Simulation summary

## W6C5 (C2/m)
DFT (PBEsol) results
DOS near E_F (about ±0.4 eV): 0.338 states/eV per atom

## Sc2O3 (C2/m), at p = 4 GPa
DFT-LDA results
remark: doubtful: it includes the strain energy of another functional's geometry
enthalpy with the R-3c phase taken as zero: 53.63 meV atom⁻¹

## TeTiO4 (Cmmm)
PET-MAD-S 1.6 (machine-learned potential) results
volume per atom: 12.2 Å³ per atom

## ScYAlN3 (P3m1)
DFT (PBEsol) results
elastic stiffness c44: 0.64 GPa

## Pb4HgS4Se (Cm)
DFT (PBEsol) results
formation energy from the elements: -0.44 eV atom⁻¹

## Co2PtPdSi2 (P-4m2)
WC results
calculated bandgap energy: 0.00 eV

## δ-Ni2Si
DFT (PBEsol) results
volume per atom: 10.6 Å³ per atom
experiment: volume 10.92 Å³/atom (diffraction)

## Cs2Pb2Cl3Br3 (P-4m2), +1% biaxial strain in the (001) plane
PET-OMAD-S (machine-learned potential) results
volume per atom: 38.7 Å³ per atom

## ordered Sn0.5Ge0.5 (R3m)
DFT (PBEsol) results
volume per atom: 28.7 Å³ per atom

## LiAu2Sb2 (I4/mmm), at p = 2 GPa
DFT (PBE) results
remark: doubtful
unit-cell edge length a: 4.345 Å
c-axis length: 12.83 Å
mass per unit volume: 8.832 g/cc
shortest Au–X distance (X in the first shell): 2.802 Å
longest center-to-vertex distance in the Au coordination polyhedron: 2.802 Å
dilatation ΔV/V: -5.838 %

## ordered AlP0.5As0.5 (R3m)
rSCAN results
formation energy from the elements: -0.70 eV atom⁻¹

## Sr2CaZr2O7 (I4mm)
DFT (PBE) results
formation energy from the elements: -3.17 eV atom⁻¹